Calculated properties

When PuPt3 (Pm-3m) is measured, the volume is 17.32 Å³/atom (diffraction). AM05 predicts that PuPt3 (Pm-3m) (remark: doubtful) has an average volume per atom of 17.0 Å3/atom.

PBEsol+DMFT predicts that RbPbRhF6 (F-43m) (P = 6 GPa) has a largest long-lived d-shell local moment in the paramagnetic state of 0.027 μ_B and an instantaneous d-shell moment (maximum over sites) of 0.823 μ_B.

hybrid DFT (HSE06) predicts that CdHg3Mg4S2Se6 (Cm) (-1% uniaxial strain parallel to [010]) has an a-axis length of 28.57 Å, a cell parameter along the b axis of 4.211 Å, a c-axis length of 7.397 Å, a crystallographic density D_x of 5.214 g/cm³, an average nearest-neighbor distance of 2.561 Å and a smallest first-neighbour distance of sulfur of 2.452 Å.

BEEF-vdW predicts that TiHfTaSe6 (P3m1) has a formation energy from the elements of -1.04 eV/atom.

HSE06+D3 gives C4H7N3Te2 (P2_1/c) a crystallographic density D_x of 2.704 g/cm³, an average nearest-neighbor distance of 1.267 Å, an a-axis length of 6.365 Å, a cell parameter along the b axis of 9.123 Å, a c-axis length of 14.91 Å and an angle between the a and c axes of the conventional cell of 90.83 degrees.

DFT (r2SCAN) gives InPbSb (P6_3mc) (+1.5% isotropic strain within the (0001) plane) an average volume per atom of 32.4 Å3/atom.

TPSS gives In2B2PSb3 (P-4m2) (remark: doubtful: it includes the strain energy of another functional's geometry) a formation energy from the elements of 0.30 eV/atom.

DFT-PBEsol gives ZrSe2 (zirconium diselenide) (Pca2_1) a lowest Γ-point phonon frequency excluding acoustic modes (imaginary reported as negative) of 57.25 cm⁻¹.

DFT (LDA) predicts that ZrCu4Mg (F-43m) has a formation energy from the elements of -0.17 eV/atom.

r2SCAN+D3(BJ) gives GeAsSe (Pnna) (+4.5% uniaxial strain along [100]) a largest Se–ligand distance in the first coordination shell of 2.385 Å and a ⟨ε_⊥⟩ of -1.728 %.

SevenNet-l3i5 (machine-learned potential) predicts that NaBa2Sr2B3N6 (Fmmm) has a formation energy from the elements of -1.07 eV/atom.

DFT-PBEsol gives Cr2Co3 (I4/mmm) (P = 5 GPa) (remark: doubtful) a spin polarization ratio near the Fermi energy of -13.73 % and a largest local spin magnetic moment μ_spin of 0.251 μ_B.

DFT (r2SCAN) gives Mg2PbZn2Te5 (R3m) an electron effective mass m* of 0.78 m₀.

DFT (r2SCAN) gives Ca2InBi5 (I4/mmm) a calculated band gap of 0.00 eV.

r2SCAN+SOC predicts that NaAu3VTe4 (P-43m) has a density of electronic states g(E) within roughly 0.2 eV on either side of the Fermi level of 0.318 states/eV per atom, a largest local spin magnetic moment μ_spin of 1.583 μ_B and a max. abs. orbital moment on a single atom of 0.044 μ_B.

When BeTe (F-43m) is measured, a = 5.626 Å (sphalerite, 298 K) and the density is 5.09 g/cm³ (zincblende, calculated (X-ray) density). hybrid DFT (HSE06) gives BeTe (beryllium telluride) (F-43m) an a-axis length of 5.630 Å, a crystallographic density D_x of 5.085 g/cm³, an average nearest-neighbor distance of 2.438 Å, a smallest first-neighbour distance of tellurium of 2.438 Å and a largest Te–ligand distance in the first coordination shell of 2.438 Å.

DFT-PBEsol predicts that Sc3SnP2 (P6_3/mmc) has a calculated band gap of 0.00 eV.

DFT (r2SCAN) gives HfZrTiNi4As3P (Pm) (+1% isotropic strain within the (001) plane) an average volume per atom of 15.3 Å3/atom.

DFT (r2SCAN) gives CoIr2PdGe4 (Pm) a density of electronic states g(E) within roughly 0.2 eV on either side of the Fermi level of 0.332 states/eV per atom.

DFT (r2SCAN) gives Cr4Sn (I4/m) a crystallographic density D_x of 8.355 g/cm³, an average nearest-neighbor distance of 2.508 Å, an a-axis length of 6.597 Å, a c-axis length of 2.984 Å and an avg. NN distance at the Sn site (14 neighbors) of 2.770 Å.

MS-B86bl gives Sb2O3 (antimony trioxide) (P6_3mc) (P = 8 GPa) an electron effective mass m* of 0.33 m₀.

hybrid DFT (HSE06) predicts that Ag2HgSiSTe3 (Cm) has an electron effective mass m* of 0.15 m₀.

Measurements on unstrained Zn2PN3 (Cmc21) find a band gap of 4.2 eV (powder, N K-edge X-ray emission and absorption spectroscopy). GLLB-SC gives Zn2PN3 (Cmc2_1) (-1.2% uniaxial strain parallel to [100]) a calculated band gap of 4.21 eV.

MACE-MPA-0 (machine-learned potential) gives La2Pd2ZnCd (P-3m1) an average volume per atom of 23.9 Å3/atom.